Computed values

formula  space group  system  method  remark  result  experiment
Ga5NP4  Imm2, orthorhombic  -  r²SCAN+rVV10  -  mh* (harmonic average over directions) 0.337 m_e  -
HgPb2S4Sn  Pmm2, orthorhombic  -  SCAN  doubtful: it includes the strain energy of another functional's geometry  heat of formation -0.40 eV atom⁻¹  -
V2W  I4/mmm, tetragonal  on the lattice of Ta2W  DFT (PBEsol)  without LO-TO splitting  ω_max(Γ) 190 cm^-1  -
fluorite-type CoSi2  -  -  DFT (PBEsol)  without LO-TO splitting  ω_max(Γ) 343 cm^-1  -
H6NaRb5  P-62m, hexagonal  -  optB88-vdW  -  calculated electronic band gap 2.55 eV  -
AgCu5  P4/mmm, tetragonal  -  DFT-LDA  -  mean atomic volume 11.9 Å³ per atom  -
SeO2  P42/mbc  +1.5% shear strain between [110] and [001]  SevenNet-0+D3(BJ) (machine-learned potential)  -  strain energy Es -0.552 meV/atom; τ_shear -0.006 GPa  -
Ag3Al4Cu  P4/mmm, tetragonal  -  DFT (r2SCAN)  -  near-Fermi-level density of states (DOS, window half-width ≈ 0.2 eV) 0.353 states/eV per atom  -
Ca4Co  Pm-3m, cubic  -  HISS  without LO-TO splitting  ω_max(Γ) 188 cm^-1  -
Ni2In  Fd-3m  -  DFT (PBEsol)  doubtful  electron-phonon resistivity at 300 K 32.7 micro-ohm cm  -
MgS2Se2Zn3  R3m, rhombohedral  -  DFT (r2SCAN)  -  mean atomic volume 21.9 Å³ per atom  -
Li2PRbSe4  I-42m, tetragonal  -  hybrid DFT (HSE06)  -  calculated electronic band gap 2.54 eV  -
HfNTa  P3m1, trigonal  -  DFT (PBEsol)  -  heat of formation -1.19 eV atom⁻¹  -
IrRh2  P-3m1, trigonal  -  rev-vdW-DF2  -  calculated electronic band gap 0.00 eV  -
AgAl2LiSe2Te2  C2, monoclinic  -  DFT (r2SCAN)  -  frequency of the highest optical mode at Γ in the computed cell 388.8 cm^-1; formation energy referenced to the I-42m phases of LiAgAl2Se4 and LiAgAl2Te4 7.543 meV/atom  -
Ga4S3Te  P3m1, trigonal  -1.5% biaxial strain in the (0001) plane  PET-MAD-S 1.6+D3(BJ) (machine-learned potential)  -  mean atomic volume 22.9 Å³ per atom  -
4Hb-TaS2  P63/mmc  +1% biaxial strain in the (0001) plane  optB86b-vdW  -  near-Fermi-level density of states (DOS, window half-width ≈ 0.4 eV) 0.538 states/eV per atom; strain energy Es 2.618 meV/atom; average in-plane stress (tensile positive) 2.315 GPa  -
Ir3LiTi2  P4/mmm, tetragonal  -  DFT (r2SCAN)  -  heat of formation -0.83 eV atom⁻¹  -
InTi3  Pmmn, orthorhombic  -  DFT-LDA  -  near-Fermi-level density of states (DOS, window half-width ≈ 0.2 eV) 0.963 states/eV per atom  -
AgLaMg2  F-43m, cubic  -  MS2  -  mean atomic volume 24.1 Å³ per atom  -
Cd2HgZnS4  P3m1  -  hybrid DFT (HSE06)  -  calculated electronic band gap 1.67 eV  -
orthorhombic MgN2Si  -  +2.25% biaxial strain in the (100) plane  hybrid DFT (HSE06)  -  calculated electronic band gap 5.27 eV  unstrained MgN2Si (wurtzite-type superstructure, orthorhombic, Pna21): band gap = 5.6 eV (powder, X-ray absorption and emission spectroscopy)
AgInS3Zn  Cm, monoclinic  -  rev-vdW-DF2  -  electron effective mass m* 0.09 m_e  -
CdCuPt2  P4/mmm, tetragonal  -  PBEsol+SOC  -  heat of formation -0.19 eV atom⁻¹  -
HfFeIrIn  F-43m  -2.4% biaxial strain in the (110) plane  AM05  -  near-Fermi-level density of states (DOS, window half-width ≈ 0.2 eV) 0.262 states/eV per atom; ⟨vF⟩ 2.454 10⁵ m/s  -
RbO  Cmce  -  DFT (PBEsol)  -  frequency of the highest optical mode at Γ in the computed cell 840.8 cm^-1  -
Al2AuCaGa  I4mm, tetragonal  -  PET-OMat-S (machine-learned potential)  -  single-crystal elastic constant C44 42.06 GPa; Poisson's ratio (Hill) 0.286; vL (polycrystal) 4.516 km s⁻¹; speed of sound (shear waves, polycrystal) 2.472 km s⁻¹; elastic Debye temperature θD 301.7 K  -
La4S2SeSi  P2/m, monoclinic  -  optB88-vdW  -  near-Fermi-level density of states (DOS, window half-width ≈ 0.2 eV) 0.379 states/eV per atom  -
InSi2SrZn  Imm2, orthorhombic  -  DFT (r2SCAN)  -  electron-phonon resistivity at 300 K 31.8 micro-ohm cm  -
GeSn3V4  Amm2, orthorhombic  -  DFT (PBEsol)  -  heat of formation 0.36 eV atom⁻¹  -
SOCl2  P21/m  -  r²SCAN+D3(BJ)  doubtful  lattice parameter b 10.29 Å  -
Cl6Cs2InNa  Fm-3m, cubic  -  DFT (r2SCAN)  without LO-TO splitting  ω_max(Γ) 288 cm^-1  highest zone-centre phonon = 294.6 cm⁻¹ (single crystal, Raman spectroscopy)